Simulation summary

Calculations on Sn4SSe2Te (space group R3m, #160) with PET-OMAD-S (machine-learned potential) yield a volume of 27 Å³/atom.

Calculations on GaAl4AsSb4 (space group R3m) (-3% biaxial strain in the (0001) plane) with hybrid DFT (HSE06) yield a volume of 27 Å³/atom.

With r2SCAN+D3(BJ), we obtain for TaNbV2O10 (space group Amm2) a volume of 15 Å³/atom.

With MACE-MPA-0 (machine-learned potential), we obtain for BaSrCa2O2Te2 (space group P3m1, #156) a volume of 30 Å³/atom.

With HISS, we obtain for strontium hexafluorogermanate (SrGeF6) (space group Fm-3m, #225) a volume of 19 Å³/atom.

Calculations on LiLu2RuO6 (space group P2_1/c, #14) (-0.8% uniaxial strain along [010]) with PET-OMat-S (machine-learned potential) yield a volume of 11 Å³/atom.

With GFN1-xTB (tight binding), we obtain for InAl2As3 (space group Imm2, #44) (at 4 GPa) a volume of 21 Å³/atom.

Calculations on ScNbCo4 (space group F-43m, #216) with hybrid DFT (HSE06) yield a volume of 13 Å³/atom.

With r2SCAN+D4, we obtain for HgMg3Te4 (space group Amm2, #38) (+2% uniaxial strain along [001]) a volume of 34 Å³/atom.

With vdW-DF2, we obtain for RhNi (space group P4/mmm, #123) a volume of 14 Å³/atom.

In experiments on unstrained CuGaO2 (R-3m), the volume is 11.32 Å³/atom (diffraction). With DFT-PBEsol, we obtain for delafossite CuGaO2 (space group R-3m) (-0.5% biaxial strain in the (10-10) plane) a volume of 11 Å³/atom.

With OFR2, we obtain for Ag2Al2SSe3 (space group C2) (+2.4% uniaxial strain along [100]) a volume of 23 Å³/atom.

Calculations on Hf5Ag (space group P4/mmm) with TM yield a volume of 21 Å³/atom.

Calculations on LiHfPdGa (space group F-43m, #216) with SOGGA yield a volume of 15 Å³/atom.

With DFT (LDA), we obtain for Pb3Cl3I2Br (space group R3, #146) a volume of 33 Å³/atom.

As measured, VRh (P4/mmm) has a volume of 13.58 Å³/atom (diffraction). Calculations on VRh (space group P2/m) with hybrid DFT (HSE06) yield a volume of 13 Å³/atom.

Measurements on GeF4 (I-43m) find a volume of 16.50 Å³/atom (diffraction). With PET-OMat-S+D3(BJ) (machine-learned potential), we obtain for tetrafluorogermane (GeF4) (space group I-43m, #217) a volume of 17 Å³/atom.

With DFT-PBEsol, we obtain for LaInS2 (space group R-3m, #166) a volume of 28 Å³/atom.

Calculations on Ta2V3 (space group Fmmm, #69) with MACE-MPA-0 (machine-learned potential) yield a volume of 16 Å³/atom.

With DFT (LDA), we obtain for Li3HF2 (space group C2/c, #15) a volume of 8 Å³/atom.

Calculations on Cd2HgSe2Te (space group Cm, #8) with hybrid DFT (HSE06) yield a volume of 31 Å³/atom.

Calculations on Pd2Au (space group Immm, #71) with DFT (r2SCAN) yield a volume of 16 Å³/atom.

Calculations on Ca3Bi2 (space group P-3m1) with HSE12s (remark: doubtful: it relaxed to a cell whose proportions differ from the given one's by over 8%) yield a volume of 36 Å³/atom.

With r2SCAN+D3(BJ), we obtain for In3AlS6 (space group Cm, #8) a volume of 22 Å³/atom.